First-principles data

The (10-10) surface of BaRh2In (R-3m) (8.0 Å film) was studied in MS-PBEl, where its work function equals 3.18 eV.
When SrHfO3 (Pnma) is measured, the band gap is 6.1 eV (film, spectroscopic ellipsometry). Within DD-r2SCANH, a K atom occupying a Sr lattice site (K$_{\mathrm{Sr}}$) in orthorhombic SrHfO$_3$ (Pnma, orthorhombic) (on 1 of 8 sublattice sites) (remark: doubtful: the run may have ended in a false, metastable or unconverged electronic or spin state) is found to have a computed widest gap near the Fermi level of 6.047 eV and a computed gap between filled and empty levels of 0.000 eV.
The (001) facet of CuPtSb (Cmce, orthorhombic) (6.4 Å thick layer) was studied in DFT (PBEsol), where its computed band gap equals 0.00 eV.
TaRhCuNi$_3$ (R3m, rhombohedral) was studied in DFT (PBEsol), where its density of states within about 0.4 eV of the Fermi level equals 0.978 states/eV per atom, its shear modulus (Hill average) equals 115.8 GPa, its Young's modulus (Hill average) equals 301.1 GPa, its highest zone-centre vibration of the computed cell equals 433.6 cm⁻¹, its energy of mixing from TaRhNi4 and TaRhCu4 in the F-43m structure equals 7.723 meV/atom and its Poisson's ratio (Hill average) equals 0.300.